With PET-OMat-S+D3(BJ) (machine-learned potential), we obtain for ZnSnS3 (space group P3m1) (started as P3m1) a bulk modulus K of 24 GPa.
Calculations on GeMgSr (space group No. 216) with SevenNet-l3i5 (machine-learned potential) yield a bulk modulus K of 39 GPa.
Calculations on Ni2OS (space group No. 166) with PET-OMat-S (machine-learned potential) yield a bulk modulus K of 130 GPa.
Calculations on half-Heusler NiSiTi with DFT (PBE) yield a bulk modulus K of 156 GPa.
With PET-OMAD-S (machine-learned potential), we obtain for In5P3As2 (space group R3m) a bulk modulus K of 60 GPa.
With MACE-MPA-0 (machine-learned potential), we obtain for aluminum arsenide (space group No. 205) a bulk modulus K of 62 GPa. When AlAs (F-43m) is measured, the bulk modulus is 77.2 GPa.
With DFT (PBEsol), we obtain for hexagonal diamond Si (space group P63/mmc) a bulk modulus K of 94 GPa. As measured, Si (cubic diamond, Fd-3m) has a bulk modulus of 98 GPa (298 K).
With DFT (PBE), we obtain for InN4Ti3 (space group No. 221) a bulk modulus K of 237 GPa.
With DFT (PBE), we obtain for wurtzite indium nitride (space group No. 186) a bulk modulus K of 124 GPa. As measured, InN (P63mc) has a bulk modulus of 125.5 GPa (wurtzite, X-ray diffraction).
With WC, we obtain for Sc3SnC (space group Pm-3m) a bulk modulus K of 109 GPa.
Calculations on HfO9Pb3Ti2 (space group No. 25) with DFT (PBEsol) yield a bulk modulus K of 109 GPa.
Calculations on LaRu2Zn (space group P63/mmc) with MACE-MPA-0 (machine-learned potential) yield a bulk modulus K of 121 GPa.
Calculations on tungsten disulfide (space group No. 194) with PBE+D3(BJ) yield a bulk modulus K of 66 GPa. In the lab, WS2 (P63/mmc) shows a bulk modulus of 61 GPa.
Calculations on ordered InSb0.25As0.75 (space group No. 215) with PW91 yield a bulk modulus K of 47 GPa.
With PET-MAD-S 1.6+D3(BJ) (machine-learned potential), we obtain for Cd2SeS (space group P-4m2) a bulk modulus K of 57 GPa.
With DFT (PBE), we obtain for CsCl-type CoFe a bulk modulus K of 192 GPa. In experiments on CoFe (Pm-3m), the bulk modulus is 188 GPa (300 K).